Computed values

Task: estimate the PBEsol result for W$_{2}$Pt$_{3}$Pd in Pmm2.
Answer: elastic Debye temperature 370.4 K

Task: estimate the r2SCAN+rVV10 result for substitutional Si on the Se site (next to 2 Cu and 2 Ge) in orthorhombic copper germanium selenide (substitution level 1/15).
Answer: density of states within about 0.4 eV of the Fermi level 0.255 states/eV per atom

When ZrTiO4 (alloy, Pbcn) is measured, the band gap is 3.65 eV (diffuse reflectance at room temperature).
Task: estimate the OFR2 result for ZrTiO$_{4}$ (zirconium titanate) in P$\bar{4}$2$_{1}$m.
Answer: theoretical band gap 2.43 eV

Q: What does HSE06 give for Mg4NiZn in Fmmm?
A: The density of states within about 0.4 eV of the Fermi level is 0.326 states/eV per atom.

Task: estimate the vdW-DF3-opt1 result for Mg$_{3}$Pd$_{2}$In in P4/mmm.
Answer: density of states within about 0.2 eV of the Fermi level 0.336 states/eV per atom

Task: estimate the HSE06 result for Ti$_{4}$AuInC$_{2}$ in P$\bar{6}$m2.
Answer: density of states within about 0.2 eV of the Fermi level 0.551 states/eV per atom

Task: estimate the HSE06 result for substitutional In on the Zn site (8-fold site) in Ir$_{2}$AuZn$_{3}$ in C2/m (substitution level 1/12).
Answer: density of states within about 0.4 eV of the Fermi level 0.151 states/eV per atom

Task: estimate the PET-OMAD-S+D3(BJ) (machine-learned potential) result for Cs$_{2}$TlVSe$_{4}$ in I$\bar{4}$2m.
Answer: elastic constant C11 46.56 GPa, elastic constant C12 6.93 GPa, elastic constant C13 6.07 GPa, elastic constant C33 58.98 GPa and elastic constant C44 0.56 GPa

Task: estimate the PBEsol result for BaSn$_{2}$O$_{3}$ in Cmcm.
Answer: volume 20.2 Å³ per atom

Q: What does LAK give for the (001) surface of GaAl4N5 in Immm (14.4 Å film) (remark: doubtful: it includes the strain energy of another functional's geometry)?
A: The surface energy is 3.30 J/m².

Task: estimate the PBEsol result for the (100) surface of YNbN2 in Pnma (14.0 Å film).
Answer: density of states within about 0.2 eV of the Fermi level 0.364 states/eV per atom

Q: What does r2SCAN give for neutral Ge on the Hf site in Hf$_{2}$GeSb in P6$_{3}$/mmc (calculated in a cell of 32 atoms)?
A: The mean outward shift of the defect site's first shell of neighbours is 0.010 Å and the largest shift of a host atom is 0.053 Å.

Q: What does HSE06 give for a neutral O vacancy defect (site 1 of 3) in Ni$_{5}$O$_{8}$ in C2/m (calculated in a cell of 26 atoms) (remark: not the ground state; doubtful)?
A: The theoretical widest gap near the Fermi level is 0.928 eV, the theoretical gap between filled and empty levels is 0.347 eV, the net spin moment of the cell is 8 μB and the largest spin moment on one atom is 1.668 μB.

Q: What does HSE06 give for the (10$\bar{1}$0) surface of Zn$_{3}$SeTe$_{2}$ in P6$_{3}$mc (slab thickness = 10.9 Å)?
A: The surface energy is 0.23 J/m².

Task: estimate the r2SCAN result for Cs2CdSnTe4 in I-42m.
Answer: mean electron effective mass 0.42 electron masses

Q: What does r2SCAN give for the (010) surface of Cd$_{5}$HgO$_{6}$ in C2/m (slab thickness = 5.0 Å)?
A: The surface energy is 1.56 J/m².

Q: What does r2SCAN give for a neutral vanadium vacancy defect in Ta$_{2}$V$_{3}$Ni in R$\bar{3}$m (calculated in a cell of 24 atoms)?
A: The density of states within about 0.4 eV of the Fermi level is 1.087 states/eV per atom.

Task: estimate the HSE06 result for Sc4Mn4Pb3Si in I4mm.
Answer: formation energy -0.37 eV per atom

Q: What does r2SCAN give for the (010) surface of FeCo6Ga3 in P21/m (6.0 Å film)?
A: The work function is 4.68 eV.

Q: What does TM give for neutral interstitial O in Ti$_{5}$Si$_{3}$N in P6$_{3}$/mcm (36-atom simulation cell, with respect to the elemental phases) (remark: doubtful: it includes the strain energy of another functional's geometry)?
A: The formation energy is -1.88 eV.

Task: estimate the HSE06 result for the (11$\bar{2}$0) surface of MgCdZn$_{2}$Te$_{4}$ in P3m1 (slab thickness = 4.4 Å).
Answer: ionization potential 6.25 eV

Task: estimate the r2SCAN result for the (11$\bar{2}$0) surface of MgBiO$_{3}$ in R$\bar{3}$ (slab thickness = 8.4 Å).
Answer: ionization potential 6.20 eV

Q: What does rev-vdW-DF2 give for the (010) surface of YPtAg in Cmcm (slab thickness = 19.0 Å) (remark: doubtful: it includes the strain energy of another functional's geometry)?
A: The surface energy is 1.70 J/m².

Q: What does rVV10 give for an ultrathin sheet of MoTlOI$_{4}$ in C2 (3-layer) (remark: not the ground state)?
A: The cleavage energy is 0.36 J/m².

Task: estimate the PBEsol result for substitutional Al on the Ti site in ZnTiF$_{6}$ (zinc hexafluorotitanate) in P$\bar{3}$1c (substitution level 1/6).
Answer: net spin moment of the cell 1 μB and largest spin moment on one atom 0.083 μB

Q: What does HISS give for the (100) surface of K2HgGeSe4 in I-42m (4.0 Å film)?
A: The theoretical smallest direct gap is 3.362 eV.

Task: estimate the PBEsol result for the (10$\bar{1}$0) surface of Mg$_{3}$La$_{3}$PdAu$_{2}$ in P$\bar{6}$2m (slab thickness = 20.1 Å).
Answer: work function 2.95 eV

Q: What does PET-OMat-S (machine-learned potential) give for Ni2Cu2Al3 in R3m?
A: The formation energy is -0.13 eV per atom.

Q: What does SevenNet-l3i5 (machine-learned potential) give for substitutional Ag on the Ni site in CuAl2-type Ta$_{2}$Ni in I4/mcm (substitution level 1/8)?
A: The substitution energy is 2.49 eV.

Q: What does MS-PBEl give for the (001) surface of SrCaAg in C2/m (7.2 Å film)?
A: The density of states within about 0.2 eV of the Fermi level is 0.958 states/eV per atom.

Q: What does HSE06 give for La$_{2}$PAs in R$\bar{3}$m (remark: doubtful: the gap is so narrow that the bands may be crossed or inverted)?
A: The theoretical smallest direct gap is 0.522 eV.

In experiments on WS2 (hexagonal, P63/mmc), the formation enthalpy is -259.4 kJ/mol (298 K).
Task: estimate the rVV10 result for WS$_{2}$ (tungsten disulphide) in Pmn2$_{1}$.
Answer: formation energy -0.74 eV per atom